Calculated properties

PET-OMat-S (machine-learned potential) run on ordered Ge0.375Si0.625 [No. 38] finished: Hill shear modulus = 54.38 GPa, modulus of elasticity (Hill average) = 131.0 GPa, isotropic Poisson ratio (VRH) = 0.204, empirical-model Hv = 8.211 GPa, polycrystalline longitudinal elastic wave velocity vl = 6.508 km/s, polycrystalline shear wave velocity = 3.967 km/s
PET-MAD-S 1.6 (machine-learned potential) run on W2MoN3 [No. 8] finished: Hill shear modulus = 124.3 GPa, modulus of elasticity (Hill average) = 330.2 GPa, isotropic Poisson ratio (VRH) = 0.329, polycrystalline longitudinal elastic wave velocity vl = 5.931 km/s, polycrystalline shear wave velocity = 2.997 km/s, Debye temperature from elastic wave velocities = 462.5 K
PET-MAD-S 1.6 (machine-learned potential) run on Li2Pt3SN8 [No. 166] finished: Hill shear modulus = 64.25 GPa, modulus of elasticity (Hill average) = 169.2 GPa, C11 = 227.9 GPa, C12 = 109.7 GPa, C13 = 98.35 GPa, C33 = 334.4 GPa
PET-MAD-S 1.6 (machine-learned potential) run on TiPdSi2 [No. 31] finished: Hill shear modulus = 49.10 GPa, modulus of elasticity (Hill average) = 131.8 GPa
PET-OMat-S+D3(BJ) (machine-learned potential) run on ordered W0.5Mo0.5O2 [No. 8] finished: Hill shear modulus = 58.02 GPa, modulus of elasticity (Hill average) = 146.6 GPa, isotropic Poisson ratio (VRH) = 0.263
PET-OMAD-S (machine-learned potential) run on Ti3MoN2 [Imm2] finished: Hill shear modulus = 96.67 GPa, modulus of elasticity (Hill average) = 248.4 GPa, isotropic Poisson ratio (VRH) = 0.285, polycrystalline longitudinal elastic wave velocity vl = 7.239 km/s, polycrystalline shear wave velocity = 3.971 km/s, Debye temperature from elastic wave velocities = 574.4 K
PET-OMat-S (machine-learned potential) run on Al4AsP3 [Cm] finished: Hill shear modulus = 44.52 GPa, modulus of elasticity (Hill average) = 112.2 GPa, highest Gamma-point phonon wavenumber of the calculated cell = 418.6 1/cm, energy relative to the composition-weighted average of AlAs and AlP in their P63mc forms = 5.438 meV per atom, isotropic Poisson ratio (VRH) = 0.260, empirical-model Hv = 6.722 GPa
Stillinger-Weber (force field) run on Cd4S2TeSe [No. 6] finished: Hill shear modulus = 31.35 GPa, modulus of elasticity (Hill average) = 78.73 GPa, highest Gamma-point phonon wavenumber of the calculated cell = 362.6 1/cm, energy relative to the composition-weighted average of Cd2SSe and Cd2STe in their Pmn21 forms = 4.894 meV per atom, isotropic Poisson ratio (VRH) = 0.256, polycrystalline longitudinal elastic wave velocity vl = 4.200 km/s
PET-OMAD-S (machine-learned potential) run on In2AlP2As [P3m1] finished: Hill shear modulus = 30.77 GPa, modulus of elasticity (Hill average) = 79.79 GPa, C11 = 112.4 GPa, C12 = 44.78 GPa, C13 = 37.19 GPa, C33 = 125.9 GPa
LDA run on MgCdGa4O8 [No. 216] finished: Hill shear modulus = 66.60 GPa, modulus of elasticity (Hill average) = 178.3 GPa, highest Gamma-point phonon wavenumber of the calculated cell = 752.8 1/cm, isotropic Poisson ratio (VRH) = 0.339, polycrystalline longitudinal elastic wave velocity vl = 6.761 km/s, polycrystalline shear wave velocity = 3.340 km/s
PET-OMat-S (machine-learned potential) run on ordered ZnS0.8Te0.2 [No. 119] finished: Hill shear modulus = 29.10 GPa, modulus of elasticity (Hill average) = 75.44 GPa, C11 = 110.6 GPa, C12 = 25.86 GPa, C13 = 49.57 GPa, C33 = 84.73 GPa
EAM (force field) run on NiPd [P-3m1] finished: Hill shear modulus = 52.07 GPa, modulus of elasticity (Hill average) = 140.7 GPa, C11 = 241.7 GPa, C12 = 122.1 GPa, C13 = 107.4 GPa, C33 = 258.0 GPa
SevenNet-l3i5 (machine-learned potential) run on ordered Sn0.5Si0.5O2 [No. 20] finished: Hill shear modulus = 15.96 GPa, modulus of elasticity (Hill average) = 29.37 GPa
MACE-MPA-0 (machine-learned potential) run on nickel finished: Hill shear modulus = 94.93 GPa, modulus of elasticity (Hill average) = 248.4 GPa, C11 = 290.1 GPa, C12 = 179.1 GPa, C44 = 136.0 GPa, isotropic Poisson ratio (VRH) = 0.308 [experiment: shear modulus = 78 GPa (fcc), Young's modulus = 218 GPa (mean of published measurements), C11 = 250 GPa (298 K), C12 = 147.3 GPa (fcc), C44 = 124 GPa (fcc, single crystal), Poisson's ratio = 0.306 (isotropic, unmagnetised)]
PET-OMat-S+D3(BJ) (machine-learned potential) run on In3GaSe2S2 [No. 6] finished: Hill shear modulus = 15.97 GPa, modulus of elasticity (Hill average) = 40.53 GPa, highest Gamma-point phonon wavenumber of the calculated cell = 294.3 1/cm, energy relative to the composition-weighted average of In3GaSe4 and In3GaS4 in their Pm forms = 6.042 meV per atom
SevenNet-l3i5 (machine-learned potential) run on Cu12AlZnBi2 [No. 187] finished: Hill shear modulus = 18.93 GPa, modulus of elasticity (Hill average) = 53.08 GPa, C11 = 97.36 GPa, C12 = 75.30 GPa, C13 = 87.81 GPa, C33 = 154.7 GPa